With PET-OMat-S (machine-learned potential), we obtain for ordered Mg0.5Zn0.5O [Pmmn] a volume per atom of 9.9 Å^3/atom.

With DFT (PBEsol), we obtain for Bi3Y3La3Te2Se [Cm] (pressure: 2 GPa) a volume per atom of 29.7 Å^3/atom.

Calculations on AuNbTa2 [P4/mmm] with r2SCAN meta-GGA yield a volume per atom of 17.8 Å^3/atom.

Calculations on Pb2GeSi9 [P3m1] with HSE12 yield a volume per atom of 22.9 Å^3/atom.

With r2SCAN meta-GGA, we obtain for HfNa2SO6 [R-3] a volume per atom of 10.0 Å^3/atom.

With optB88-vdW, we obtain for PdNi2Sc9 [Immm] a volume per atom of 19.8 Å^3/atom.

With r2SCAN meta-GGA, we obtain for Al6RuTi [P4/mmm] a volume per atom of 14.8 Å^3/atom.

With vdW-DF3-opt1, we obtain for L12 titanium trialuminide a volume per atom of 15.6 Å^3/atom.

With HSE06+D3, we obtain for arsenic(III) selenide [P-3m1] (pressure: 2 GPa) a volume per atom of 22.0 Å^3/atom. Experiment gives As2Se3 (P21/c) at ambient pressure a volume of 25.93 Å³/atom (diffraction).

With HISS+SOC, we obtain for CuPt2W [P4/mmm] (+1.5% equibiaxial strain in (100)) a volume per atom of 14.5 Å^3/atom.

Calculations on Hg3NI3 [Pm] with AM05 yield a volume per atom of 30.0 Å^3/atom.

With LAK, we obtain for Ba2H3Br [P-3m1] a volume per atom of 22.5 Å^3/atom. Measurements on Ba2H3Br (P-3m1) find a volume of 21.56 Å³/atom (diffraction).

Calculations on HgSr2F6 [Immm] with DFT (PBEsol) yield a volume per atom of 15.3 Å^3/atom.

Calculations on Pt4RuTa [F-43m] with r2SCAN meta-GGA yield a volume per atom of 16.1 Å^3/atom.

With HSE06 hybrid DFT, we obtain for KGeSb [P3m1] a volume per atom of 32.1 Å^3/atom.

Calculations on In2GeBi2 [C2/m] with PET-OMat-S (machine-learned potential) yield a volume per atom of 28.7 Å^3/atom.